DFT results

Task: estimate the r²SCAN result for TiPN3 (Pmc21).
Answer: static dielectric constant 25.8

Task: estimate the r²SCAN result for Rb2TiO3 (P21/m).
Answer: static dielectric constant 11.0

Q: What does HSE06+D3 give for TeSeO4 (P21)?
A: The static dielectric constant is 23.7.

Task: estimate the r2SCAN+D4 result for BrSeY (Pmmn).
Answer: static dielectric constant 10.3

When MgAl2O4 (Fd-3m) is measured, the static permittivity is 7.9 (polycrystal, 96.6% dense, 295 K, Hakki-Coleman microwave resonator).
Q: What does r²SCAN give for magnesium aluminate spinel?
A: The static dielectric constant is 7.9.

Q: What does r2SCAN+rVV10 give for strontium metavanadate (C2/m)?
A: The static dielectric constant is 12.3.

Experiment gives MoO3 (phase not stated) a static permittivity of 12 (77 K, at 10 kHz).
Q: What does r²SCAN give for molybdenum trioxide (Pc)?
A: The static dielectric constant is 20.2.

Task: estimate the r²SCAN result for PbB2O2F4 (P1).
Answer: static dielectric constant 11.6

Experiment gives SO3 (phase not stated) a static permittivity of 3.64 (292 K, at 357 MHz).
Task: estimate the r2SCAN+rVV10 result for sulfur trioxide (P2₁/c).
Answer: static dielectric constant 5.3

Measurements on K2MoO4 (C2/m) find a static permittivity of 6.37 (at room temperature, by microwave dielectric resonance, on a polycrystal).
Q: What does r2SCAN+rVV10 give for potassium molybdate (C2/m)?
A: The static dielectric constant is 6.5.

Task: estimate the r²SCAN result for FePV (F4̄3m).
Answer: static dielectric constant 45.6

Task: estimate the r2SCAN+rVV10 result for NaCaLaN2 (P3m1).
Answer: static dielectric constant 38.4

Task: estimate the r2SCAN+D4 result for BiThO3(IO3) (Pca21).
Answer: static dielectric constant 27.7

Q: What does r²SCAN give for BeGeO₃ (Cc)?
A: The static dielectric constant is 6.4.

Task: estimate the r²SCAN result for delafossite CoCuO₂.
Answer: static dielectric constant 12.0

As measured, NaN3 (R-3m) has a static permittivity of 6.4.
Task: estimate the r²SCAN result for α-sodium azide.
Answer: static dielectric constant 4.6

Task: estimate the r2SCAN+rVV10 result for Pb4HgTe5 (P3m1).
Answer: static dielectric constant 56.1

Task: estimate the r²SCAN result for IrAsTe (P213).
Answer: static dielectric constant 21.6

Task: estimate the r2SCAN+D4 result for HgZrO3 (C2/m).
Answer: static dielectric constant 11.5

Task: estimate the HSE06 result for 3R-CuLaO₂.
Answer: static dielectric constant 11.7

Q: What does r2SCAN+rVV10 give for Cl₆Ra₂Sr (P3̄m1)?
A: The static dielectric constant is 7.1.

Q: What does r2SCAN+rVV10 give for sodium tetrathiostannate (P4̄2₁c)?
A: The static dielectric constant is 7.6.

Task: estimate the HSE06 result for elpasolite cesium sodium yttrium fluoride.
Answer: static dielectric constant 8.7

In experiments on BaWO4 (I41/a), the static permittivity is 8.2 (ceramic, microwave frequency, sintered).
Task: estimate the r²SCAN result for scheelite-type barium tungstate (I4₁/a).
Answer: static dielectric constant 8.7

Q: What does r2SCAN+rVV10 give for LiCaLaSe3 (Imm2)?
A: The static dielectric constant is 21.7.

Q: What does r²SCAN give for Ag₃F₁₁Mg₂Pb₂ (P1̄)?
A: The static dielectric constant is 24.2.

Q: What does r2SCAN+rVV10 give for F₃K (R3̄m)?
A: The static dielectric constant is 6.9.

Q: What does r2SCAN+rVV10 give for In₆LuP₇S₂₈ (I4̄)?
A: The static dielectric constant is 8.9.

Task: estimate the r²SCAN result for KIn2F7 (Cmmm).
Answer: static dielectric constant 8.9

Task: estimate the r²SCAN result for CsF₄Sc (P4/mmm).
Answer: static dielectric constant 11.7

Task: estimate the r²SCAN result for B₂CaHfO₆ (R3̄).
Answer: static dielectric constant 10.7

Task: estimate the r2SCAN+rVV10 result for ordered Sc₀.₅Ga₀.₅N (Pmc2₁).
Answer: static dielectric constant 12.3